First-principles data

La2Ni3Ge (space group R-3m) / HSE06 (remark: doubtful: it relaxed to a cell whose proportions differ from the given one's by over 8%) / computed band gap 0.00 eV
8H-carborundum, +3% uniaxial strain along [1-100], other dimensions held / r²SCAN+D3(BJ)-ATM / energy relative to the unstrained cell 14.58 meV/atom / uniaxial stress, positive in tension 14.85 GPa
Nb4AsP3 (space group Pmm2), -4.5% biaxial strain in the (001) plane, other dimensions held / HSE06 / density of states within about 0.2 eV of the Fermi level 0.105 states/eV per atom / energy relative to the unstrained cell 115.6 meV/atom / mean in-plane stress, positive in tension -28.31 GPa
CsNaIn2Si2 (space group P4mm) / GAM / density of states within about 0.2 eV of the Fermi level 0.161 states/eV per atom
Li2TlPO4 (space group I-42m), -0.5% uniaxial strain along [100] / LDA+SOC / lowest optical phonon at the zone centre (negative if imaginary) 63.18 cm⁻¹
Ba2SeH2 (space group P-3m1), at 8 GPa / r2SCAN / volume 23.0 Å³ per atom
PdTe2 (space group Pnnm) / PBEsol / volume 24.9 Å³ per atom; vs experiment: PdTe2 (P-3m1): volume 23.90 Å³/atom (113 K, diffraction)
chalcopyrite silver aluminum diselenide, -1% uniaxial strain along [001] / GLLB-SC / computed band gap 2.57 eV; vs experiment: unstrained AgAlSe2 (I-42d): band gap 2.7 eV (powder, diffuse reflectance)
Zr2PdAl3 (space group R-3m), +3% uniaxial strain along [1-100] / EAM (force field) (remark: doubtful: it relaxed to a cell whose proportions differ from the given one's by over 8%) / lowest optical phonon at the zone centre (negative if imaginary) 76.61 cm⁻¹
Sn5SSe3Te (space group R3m) / PET-OMat-S (machine-learned potential) (remark: without LO-TO splitting) / highest zone-center phonon 199 cm⁻¹
Ta3Pd2 (space group I4/mmm) / r2SCAN / density of states within about 0.2 eV of the Fermi level 0.647 states/eV per atom / Drude plasma energy (mean over directions) 5.088 eV / Drude plasma energy (in the basal plane) 5.728 eV / Drude plasma energy (along c) 3.473 eV / resistivity times mean free path, ρλ (mean over directions) 9.926 10⁻¹⁶ Ω m² / resistivity times mean free path, ρλ (in the basal plane) 7.876 10⁻¹⁶ Ω m²
Mg3Al (space group Fm-3m) / AM05 / density of states within about 0.2 eV of the Fermi level 0.392 states/eV per atom / mean Fermi velocity 11.40 10⁵ m/s
VNb5N6 (space group R32) / r2SCAN / density of states within about 0.4 eV of the Fermi level 0.141 states/eV per atom
Sc2ZrZnN (space group P4/mmm) / HSE06 (remark: doubtful: it includes the strain energy of another functional's geometry) / formation energy -1.02 eV per atom
NaInSnO4 (space group I-4) / SevenNet-l3i5+D3(BJ) (machine-learned potential) / shear modulus (Hill average) 12.68 GPa / Young's modulus (Hill average) 34.39 GPa / elastic constant C11 48.79 GPa / elastic constant C12 35.29 GPa / elastic constant C13 36.07 GPa / elastic constant C33 46.21 GPa
Ti5NbRh2 (space group P-4m2) / PET-OMAD-S (machine-learned potential) / lowest optical phonon at the zone centre (negative if imaginary) 129.7 cm⁻¹
RuIr2Si2 (space group P-3m1) / PET-MAD-S 1.6 (machine-learned potential) / shear modulus (Hill average) 94.74 GPa / Young's modulus (Hill average) 247.4 GPa / elastic constant C11 353.0 GPa / elastic constant C12 136.9 GPa / elastic constant C13 169.8 GPa / elastic constant C33 260.2 GPa
Ru2AlSi2 (space group P-3m1) / rMS-RPBEl / density of states within about 0.2 eV of the Fermi level 0.605 states/eV per atom
CsNaOsO4 (space group I-4) / DD-RSH-CAM / computed smallest direct gap 5.365 eV
Hf2TiRh9 (space group P-3m1) / PET-OMAD-S (machine-learned potential) (remark: without LO-TO splitting) / highest zone-center phonon 233 cm⁻¹
Ba2CdBi2 (space group Cmc21) / WC / volume 38.7 Å³ per atom
MnSn2 (space group I4/mcm) / mBEEF / computed band gap 0.00 eV
Ba2CaNbO6 (space group C2/m), -4.5% uniaxial strain along [100], other dimensions held / LAK / computed band gap 0.00 eV
K2NaZnF6 (space group Fm-3m) / r²SCAN+SOC / volume 14.1 Å³ per atom
InPb (space group P4/mmm) / SevenNet-0 (machine-learned potential) / lowest optical phonon at the zone centre (negative if imaginary) 41.20 cm⁻¹
ZnHfN2 (space group I41/amd) / LDA (remark: without LO-TO splitting) / highest zone-center phonon 580 cm⁻¹
Mg4SnSe2Te3 (space group R3m) / LDA (remark: doubtful: it includes the strain energy of another functional's geometry) / formation energy -0.85 eV per atom
Ag2SiSe3 (space group P21/c), -3.6% uniaxial strain along [010] / PET-OMat-S (machine-learned potential) / volume 24.9 Å³ per atom
V2Al (space group I4/mmm) / AM05 / volume 13.8 Å³ per atom
InAl2P2N (space group I-4m2) / r2SCAN / computed band gap 0.69 eV
RbP3 (space group I4/mcm) / OFR2 / computed band gap 1.20 eV
In3Ga3S3TeSe2 (space group P31m) / r²SCAN+D3(BJ) / formation energy -0.61 eV per atom